Q: What does r2SCAN+rVV10 give for Cu2C5NH12Br3 (space group P-1)?
A: The shear modulus is 6 GPa and the Young's modulus is 17 GPa.

Task: estimate the r2SCAN+rVV10 result for AlO7Sn2Tb (space group P2_1/c).
Answer: shear modulus 47 GPa and Young's modulus 124 GPa

Task: estimate the r²SCAN result for CdIr2O6 (space group P-31m).
Answer: shear modulus 50 GPa and Young's modulus 132 GPa

Task: estimate the r²SCAN result for wadsleyite (magnesium orthosilicate) (space group Imma).
Answer: shear modulus 115 GPa and Young's modulus 283 GPa
In experiments on Mg2SiO4 (Imma), the shear modulus is 113.9 GPa (wadsleyite, polycrystal, anhydrous, resonance ultrasound spectroscopy). In experiments on Mg2SiO4 (Pnma), the Young's modulus is 198 GPa (296 K, from the bulk modulus and Poisson's ratio measured by Chung).

Q: What does r²SCAN give for KMo3Se3 (space group P6_3/m)?
A: The shear modulus is 20 GPa and the Young's modulus is 51 GPa.

Q: What does r²SCAN give for CoFe3Hf2 (space group P6_3/mmc)?
A: The shear modulus is 81 GPa and the Young's modulus is 207 GPa.

Task: estimate the r²SCAN result for AsHgInSe (space group R3m).
Answer: shear modulus 21 GPa and Young's modulus 56 GPa

Task: estimate the r²SCAN result for Ta4NbV3 (space group Pmmm).
Answer: shear modulus 53 GPa and Young's modulus 145 GPa

Q: What does r2SCAN+rVV10 give for CoCuGe2Zr2 (space group Pmc2_1)?
A: The shear modulus is 84 GPa and the Young's modulus is 211 GPa.

Task: estimate the r²SCAN result for Ru6Sc5V (space group Cmmm).
Answer: shear modulus 72 GPa and Young's modulus 189 GPa

Q: What does r²SCAN give for CsCl-type GdRh?
A: The shear modulus is 30 GPa and the Young's modulus is 84 GPa.

Task: estimate the r2SCAN+rVV10 result for RuSb32Sm16Zn7 (space group I-42m).
Answer: shear modulus 35 GPa and Young's modulus 89 GPa